DFT results

| compound | space group | case | functional | volume per atom [Å³ per atom] | expt. |
|---|---|---|---|---|---|
| Mn5FeAu2N2 | #139 | - | PET-OMat-S (machine-learned potential) | 12.4 | - |
| ZrIr2Co | #123 | ε_biax = -1.2% in the (100) plane | mBEEF | 14.0 | - |
| Cr4Al11 | P-1 | - | MACE-MPA-0 (machine-learned potential) | 14.7 | - |
| Ge2CdBi2 | #139 | - | GGA-PBEsol | 24.8 | - |
| Tl2LiAlH6 | Fm-3m | - | GGA-PBEsol | 11.7 | - |
| BaAl2ZrO6 | P4/mmm | at 10 GPa | GGA-PBEsol | 9.9 | - |
| Gd2S3-type Y2O3 | Pnma | at 10 GPa | r²SCAN | 12.1 | Y2O3 (Ia-3) at ambient pressure: volume = 14.87 Å³/atom (diffraction) |
| LaAu2Li2 | #139 | ε_biax = -0.8% in the (001) plane | CHGNet 0.3.0 (machine-learned potential) | 21.0 | - |
| TaCoNiPt | #216 | - | HSE12s | 13.0 | - |
| Ca2Au4GaGe3 | P-4m2 | at 8 GPa | AM05 | 18.7 | - |
| Li2InGaSe2Te2 | #1 | - | PET-OMAD-S (machine-learned potential) | 27.3 | - |
| potassium tetrafluoromanganate(II) (K2MnF4) | #69 | - | MACE-MPA-0+D3(BJ) (machine-learned potential) | 17.1 | - |